First-principles data

When MnGeP₂ chalcopyrite is calculated with BEEF-vdW (remark: in its own antiferromagnetic order), the total magnetic moment per atom is 0.00 μB/atom.

In the lab, SmFeO3 (Pnma) shows a saturation moment per atom of 0.0082 μB (orthoferrite, in a saturating field, weak ferromagnetic moment of canted antiferromagnet). We ran PBE0 on orthoferrite SmFeO3 [Pnma] (remark: in its own antiferromagnetic order; 4f moments left out) and found that its total magnetic moment per atom is 0.00 μB/atom.

Experiment gives Gd1 N1 (Fm-3m) a saturation moment per atom of 3.3 μB (0 K). When Gd1 N1 [Fm-3m, #225] is calculated with r2SCAN+rVV10, the total magnetic moment per atom is 3.50 μB/atom.

When Cr2 O12 S3 [R-3, #148] is calculated with PBE0 (remark: in its own antiferromagnetic order), the total magnetic moment per atom is 0.00 μB/atom.

We ran PBEsol on hercynite (FeAl₂O₄) (remark: in its own antiferromagnetic order) and found that its total magnetic moment per atom is 0.00 μB/atom.

When L12 YPd3 [Pm-3m] is calculated with PBE0, the total magnetic moment per atom is 0.00 μB/atom.

When F5 Mo1 [C2/m, #12] is calculated with LAK, the total magnetic moment per atom is 0.00 μB/atom.

When Fe1 K1 O2 [Pbca, #61] is calculated with PBE+D3 (remark: in its own antiferromagnetic order), the total magnetic moment per atom is 0.00 μB/atom.

We ran r2SCAN+D3 on CsCl-type FeAl (remark: in its own antiferromagnetic order) and found that its total magnetic moment per atom is 0.00 μB/atom.

Experiment gives Cu2MnAl (Fm-3m) a saturation moment per atom of 0.95 μB (moment per Mn). We ran vdW-DF3-opt2 on Cu₂MnAl Heusler alloy and found that its total magnetic moment per atom is 0.86 μB/atom.

We ran BLYP on WCl4 [C2/m] and found that its total magnetic moment per atom is 0.00 μB/atom.

When rhombohedral V₂O₃ is calculated with LAK (remark: in its own antiferromagnetic order), the total magnetic moment per atom is 0.00 μB/atom.

We ran PBE+D3 on Cr3Ir [Pm-3n] (remark: in its own antiferromagnetic order) and found that its total magnetic moment per atom is 0.00 μB/atom.

When Cr2 O3 [R-3c, #167] is calculated with r2SCAN+rVV10 (remark: in its own antiferromagnetic order), the total magnetic moment per atom is 0.00 μB/atom.

We ran PBE on inverse spinel CoGa₂O₄ [Imma, #74] (remark: in its own antiferromagnetic order) and found that its total magnetic moment per atom is 0.00 μB/atom.

When trirutile NiTa₂O₆ is calculated with r2SCAN+D3 (remark: in its own antiferromagnetic order), the total magnetic moment per atom is 0.00 μB/atom.